DFT results

compound, symmetry, system, functional, mean atomic volume [Å3/atom], lab value
tetragonal Bi2Zn2Ba, "I4/mmm, no. 139", +0.5% uniaxial strain along [110], BEEF-vdW, 30.1, -
trigonal Ga2SiGeO6, "P31m, no. 157", -, HSE06, 12.0, -
Ti2CoSi2, P4/mbm, -, SevenNet-0 (machine-learned potential), 13.7, -
monoclinic CdAg2SiS3Te, "Cm, no. 8", -, LAK, 25.8, -
CdHg3Zn4S8, P3m1, -, SevenNet-0 (machine-learned potential), 23.4, -
AgH2OCl, Pmma, -1% biaxial strain in the (001) plane, PET-MAD-S 1.6 (machine-learned potential), 14.1, -
rhombohedral AlGaIn5P7, "R3m, no. 160", +2.4% biaxial strain in the (0001) plane, r²SCAN, 25.0, -
L12 GaFe3, -, -0.75% uniaxial strain along [111], PET-OMat-S (machine-learned potential), 12.1, unstrained GaFe3 (Pm-3m): volume 12.45 Å³/atom (diffraction)
rhombohedral Cu4AgPt2Ru, "R-3m, no. 166", +1.5% biaxial strain in the (11-20) plane, PBEsol, 13.4, -
tetragonal In5Zr4Zn, "P4/mmm, no. 123", -, r²SCAN, 21.5, -
trigonal Al3InB2N6, "P3m1, no. 156", at 10 GPa, PET-OMat-S (machine-learned potential), 9.5, -
monoclinic Sn2Al2TeSe, "P2/m, no. 10", -, r2SCAN+rVV10, 30.4, -
trigonal Ta3Si5C8, "P3m1, no. 156", -, PBEsol, 11.7, -
NaCd2GaO4, I-42m, -, PBEsol, 14.6, -
rhombohedral MgCN2, "R-3m, no. 166", -2% uniaxial strain along [0001], r2SCAN+rVV10, 10.6, -
tetragonal Zn4O3S, "I-42m, no. 121", +1.6% uniaxial strain along [110], PET-OMat-S (machine-learned potential), 14.1, -